Calculated properties

TaIr (Pnma)
functional: PBEsol+SOC
DOS within ~0.2 eV of E_F: 0.466 states/eV per atom

ordered SrMg0.5Zn0.5 (No. 99)
functional: DFT-HSE06
DOS within ~0.2 eV of E_F: 0.655 states/eV per atom
mean Fermi speed: 4.385 10⁵ m/s
Voigt–Reuss–Hill shear modulus: 11.41 GPa
Young's modulus (Voigt–Reuss–Hill average): 28.62 GPa
c11: 40.01 GPa
c12: 4.71 GPa

MgZn2Ir (Fm-3m)
functional: DFT-r2SCAN
DOS within ~0.2 eV of E_F: 0.352 states/eV per atom
mean Fermi speed: 8.732 10⁵ m/s
orientationally averaged unscreened plasma frequency: 7.260 eV
orientationally averaged ρλ figure of merit: 8.753 10⁻¹⁶ Ω m²

TaHfVN3 (No. 174)
functional: DFT-r2SCAN
DOS within ~0.2 eV of E_F: 0.316 states/eV per atom
orientationally averaged unscreened plasma frequency: 3.179 eV
basal-plane Drude plasma energy ħω_p: 2.890 eV
Drude plasma energy ħω_p along the c axis: 3.689 eV
orientationally averaged ρλ figure of merit: 19.91 10⁻¹⁶ Ω m²
basal-plane ρλ: 25.70 10⁻¹⁶ Ω m²

Hf2NbCN (No. 160)
functional: vdW-DF-cx
DOS within ~0.2 eV of E_F: 0.289 states/eV per atom

Nb3CN2 (No. 139)
functional: DFT-r2SCAN
DOS within ~0.2 eV of E_F: 0.462 states/eV per atom

D03 Fe3Ge, +1.2% [111] uniaxial strain
functional: PBEsol+SOC
DOS within ~0.2 eV of E_F: 0.882 states/eV per atom
max. atomic spin moment m_s: 2.539 μB
magnitude of the largest atomic orbital magnetic moment: 0.051 μB
lab value: unstrained Fe3Ge (Pm-3m): ordered moment 2.2 μB (for Fe, magnetization and Mossbauer spectroscopy)

CuYGe (No. 186), keeping the CuYSn lattice
functional: DFT-HSE06
DOS within ~0.2 eV of E_F: 0.095 states/eV per atom

Cu4Sn (No. 87), under biaxial strain of +0.8% in the (001) plane
functional: DFT-r2SCAN
DOS within ~0.2 eV of E_F: 0.243 states/eV per atom
strain energy: 0.500 meV per atom
half-trace of the in-plane stress tensor (compression negative): 0.548 GPa

Ti3Pd3GeSi2 (No. 189)
functional: DFT (LDA)
DOS within ~0.2 eV of E_F: 0.569 states/eV per atom

RbCu4P3 (No. 166)
functional: r²SCAN+D3(BJ)-ATM
DOS within ~0.2 eV of E_F: 0.442 states/eV per atom

ordered Ta0.5Nb0.5P (No. 25), under biaxial strain of +0.75% in the (010) plane
functional: DFT-r2SCAN
DOS within ~0.2 eV of E_F: 0.100 states/eV per atom
strain energy: 1.899 meV per atom
half-trace of the in-plane stress tensor (compression negative): 2.547 GPa